α-GeTe (space group R3m) by PBEsol → Voigt–Reuss–Hill shear modulus 33.26 GPa, VRH Young's modulus 79.82 GPa, elastic constant C11 106.8 GPa, elastic constant C12 18.31 GPa, elastic constant C13 26.15 GPa [lab value: shear modulus 20 GPa (resonant ultrasound spectroscopy at room temperature), Young's modulus 50.9 GPa (resonant ultrasound spectroscopy at room temperature)]
cubic ordered Mg0.5Zn0.5In2O4 (space group F-43m, no. 216) by MACE-MPA-0 (machine-learned potential) → Voigt–Reuss–Hill shear modulus 55.33 GPa, VRH Young's modulus 145.3 GPa, elastic constant C11 183.8 GPa, elastic constant C12 102.8 GPa, elastic constant C44 68.18 GPa, Poisson's ratio from the Hill-averaged bulk and shear moduli 0.313
hexagonal AlN (space group P6_3/mmc, no. 194), started as NiAs type by MACE-MPA-0 (machine-learned potential) → Voigt–Reuss–Hill shear modulus 232.0 GPa, VRH Young's modulus 542.9 GPa, total energy per atom referenced to the zinc-blende (B3) structure 264.7 meV/atom, Poisson's ratio from the Hill-averaged bulk and shear moduli 0.170, aggregate compressional wave velocity VP 12.01 km s⁻¹, isotropic aggregate VS 7.572 km s⁻¹ [lab value: AlN (P63mc): shear modulus 135 GPa (isotropic average of measured elastic constants), Young's modulus 310 GPa (ceramic, 99.8% purity), Poisson's ratio 0.237 (isotropic average of measured elastic constants), longitudinal speed of sound 10.79 km/s (ceramic, average over several tests, plate impact tests); AlN (wurtzite, P63mc): transverse speed of sound 6333 m/s, or 6.333 km/s]
tetragonal Cd3SeTe2 (space group I-4m2, no. 119) by PBEsol → Voigt–Reuss–Hill shear modulus 14.45 GPa, VRH Young's modulus 39.13 GPa, elastic constant C11 69.35 GPa, elastic constant C12 27.31 GPa, elastic constant C13 38.81 GPa
TaMoO4 (space group P-421m) by PET-OMat-S (machine-learned potential) (remark: doubtful: it relaxed to a cell whose proportions differ from the given one's by over 8%) → Voigt–Reuss–Hill shear modulus 86.19 GPa, VRH Young's modulus 226.7 GPa, elastic constant C11 260.7 GPa, elastic constant C12 184.5 GPa, elastic constant C13 146.8 GPa, elastic constant C33 367.9 GPa
trigonal ordered Mg0.5Cd0.5Se (space group P3m1, no. 156) by PET-OMAD-S (machine-learned potential) → Voigt–Reuss–Hill shear modulus 12.70 GPa, VRH Young's modulus 34.98 GPa, elastic constant C11 65.47 GPa, elastic constant C12 42.02 GPa, elastic constant C13 34.58 GPa, elastic constant C33 73.25 GPa
trigonal GaAl2P3 (space group P3m1, no. 156) by PBEsol → Voigt–Reuss–Hill shear modulus 48.00 GPa, VRH Young's modulus 121.5 GPa, elastic constant C11 159.4 GPa, elastic constant C12 54.52 GPa, elastic constant C13 44.87 GPa
trigonal Se by PBEsol (remark: doubtful: it relaxed to a cell whose proportions differ from the given one's by over 8%) → Voigt–Reuss–Hill shear modulus 19.46 GPa, VRH Young's modulus 47.67 GPa, elastic constant C11 36.61 GPa, elastic constant C12 10.31 GPa, elastic constant C13 28.93 GPa [lab value: shear modulus 6.46 GPa (gray), Young's modulus 23.4 GPa (trigonal, isotropic value calculated from elastic data), C11 18.7 GPa (hexagonal, single crystal, 300 K), C12 7.1 GPa (hexagonal, single crystal, 300 K), C13 26.2 GPa (hexagonal, single crystal, 300 K)]